compound & space group & system & functional & remark & result & measured \\
\hline
ScBi₂FeO₆ & R3, no. 146 & (0001) in-plane biaxial strain of +1.5% & PBEsol & not the ground state & largest spin moment on one atom 3.688 μB; energy relative to the unstrained cell 5.090 meV/atom; mean in-plane stress, positive in tension 4.174 GPa & - \\
lead metaantimonate & P3̄1m, no. 162 & at 4.5 GPa & PBE & - & lowest optical phonon at the zone centre (negative if imaginary) 86.10 cm⁻¹; mean electronic relative permittivity 4.506; long-wavelength refractive index (mean over directions) 2.123; birefringence (extraordinary less ordinary index) -0.054 & PbSb2O6 (P-31m) at ambient pressure: refractive index = 2.092 (at 589 nm, in the basal plane, immersion in Cargille liquids) \\
TaSiC₂ & R3m, no. 160 & - & PBE & - & volume 12.3 Å³/atom & - \\
W₂Nb₂S₃Se₅ & Pm, no. 6 & - & GFN1-xTB (tight binding) & - & density of states within about 0.4 eV of the Fermi level 0.518 states/eV per atom & - \\
NbZr2Al3N6 & P3m1 & - & MACE-MPA-0 (machine-learned potential) & - & shear modulus (Hill average) 107.2 GPa; Young's modulus (Hill average) 277.7 GPa; elastic constant C11 349.5 GPa; elastic constant C12 172.9 GPa; elastic constant C13 141.0 GPa; elastic constant C33 434.3 GPa & - \\
AlSb₂PTe₅ & P3̄m1, no. 164 & ordered P3̄m1 structure with 0% unlike-atom pairs & rev-vdW-DF2 & - & density 6.080 g/cm³; mean distance to the nearest neighbour 2.949 Å; lattice constant a 4.252 Å; lattice constant c 32.78 Å & - \\
InAlO₃ & R3, no. 146 & (0001) in-plane biaxial strain of -1.5% & PBEsol & - & strain normal to the (0001) plane 0.995 % & - \\
Fe₂Pd & I4/mmm, no. 139 & in the unit cell of Fe₂Ni & PBE & - & calculated band gap 0.00 eV & - \\